DFT results

vdW-DF3-opt2 run on Sc2AsPSe8 in C2 finished: calculated smallest direct gap = 0.277 eV
PBEsol run on hexagonal CsPbSb in #186 (remark: doubtful) finished: static permittivity = 15.4
rVV10 run on 2H-WSe2 in #194, applied [11-20]–[0001] shear of +1.5% finished: energy relative to the unstrained cell = 0.217 meV/atom, shear stress = 0.215 GPa
PBEsol run on Ba3Sn2S7 in I4/mmm finished: elastic constant C33 = 106.3 GPa, elastic constant C44 = 18.68 GPa, Poisson's ratio (Hill average) = 0.323, longitudinal speed of sound in a polycrystal = 4.204 km/s, transverse speed of sound in a polycrystal = 2.148 km/s, elastic Debye temperature = 241.9 K
r²SCAN+rVV10 run on orthorhombic ScMoN3 in #40, ε_biax = +1.5% in the (100) plane finished: volume = 13.2 Å³ per atom
r2SCAN run on triclinic ordered Sn0.2Ge0.7Si0.1 in #1 finished: volume = 24.7 Å³ per atom
r2SCAN run on tetragonal CdSnS2 in #123 finished: density of states within about 0.2 eV of the Fermi level = 0.158 states/eV per atom, mean Fermi velocity = 6.885 10⁵ m/s
PBEsol run on M'-type GdTaO4, ε_biax = +1% in the (001) plane finished: longest distance from Gd to its first shell of neighbours = 2.562 Å, strain normal to the (001) plane = -0.712 %
PBEsol run on tetragonal InBSb2 in #115, -1.6% axial strain in the [001] direction finished: mean transverse strain = 0.576 %
HSE06 run on tetragonal Na2MnI5Br in #107 finished: net moment = 0.33 μB per atom
PBEsol run on orthorhombic ordered In0.25Ga0.75N in #38, under biaxial strain of +2% in the (001) plane, other dimensions fixed finished: calculated smallest direct gap = 0.627 eV [observed: In0.25Ga0.75N (alloy, wurtzite, P63mc): band gap 2.71 eV (film, spectroscopic ellipsometry)]
r2SCAN run on Zr3Ti3Ge2P in P-62m finished: lattice constant a = 6.976 Å, lattice constant c = 3.743 Å, density = 6.249 g/cm³, mean distance to the nearest neighbour = 2.648 Å
AM05 run on hexagonal CaNbB4 in #191 finished: volume = 10.3 Å³ per atom
PBEsol run on monoclinic NaHClBr in #8, ε_biax = +1.5% in the (100) plane finished: volume = 25.6 Å³ per atom
MACE-MPA-0 (machine-learned potential) run on tetragonal FeCo3Ga4 in #123 (remark: without LO-TO splitting) finished: top optical phonon = 225 cm⁻¹
SevenNet-l3i5 (machine-learned potential) run on rhombohedral Ag3O2 in #166 finished: highest zone-centre vibration of the computed cell = 495.2 cm⁻¹